Computed values

DFT-PBEsol run on Al3As2Sb in P3m1, no. 156 finished: lattice constant a = 4.119 Å, lattice parameter c = 20.38 Å, theoretical density = 3.909 g/cc, average nearest-neighbour interatomic distance = 2.505 Å, distance from arsenic to the closest atom in its first coordination shell = 2.469 Å, maximum first-shell bond length around arsenic = 2.502 Å
DFT-PBEsol run on Mg2LaTaO6 in R-3, +2% biaxial strain in the (0001) plane finished: V/N = 13.1 Å³ per atom
DFT (r2SCAN) run on chalcopyrite MgSiAs2 in I-42d finished: calculated smallest direct gap = 1.571 eV [experiment: band gap = 1.83 eV]
DFT-PBEsol run on AgAl3Cu3Pt5 in P2/m, no. 10, biaxially strained by -2% in the (100) plane finished: lattice constant a = 5.656 Å, cell parameter along the b axis = 3.491 Å, lattice parameter c = 8.570 Å, theoretical density = 13.87 g/cc, average nearest-neighbour interatomic distance = 2.593 Å, distance from silver to the closest atom in its first coordination shell = 2.589 Å